r2SCAN+U run on InV2O6 [P-1, triclinic] finished: average volume per atom = 11.4 Å3/atom
DD-r2SCANH with spin-orbit coupling run on NaAsS2 [Cc, monoclinic] finished: theoretical energy band gap = 2.69 eV; vs experiment: NaAsS2 (P21/c): band gap 2.23 eV
r2SCAN meta-GGA run on ordered TcGa0.5Al0.5Ge0.5Si0.5 [P4mm, tetragonal], (110) slab finished: surface energy σ = 1.96 J m⁻²
r2SCAN+rVV10 run on ordered Ga0.75Al0.25Sb [P-43m, cubic] finished: density = 5.24 g/cm3, decomposition energy ΔE_d (compound minus competing phases) = 2 meV per atom, E_coh = 3.21 eV/atom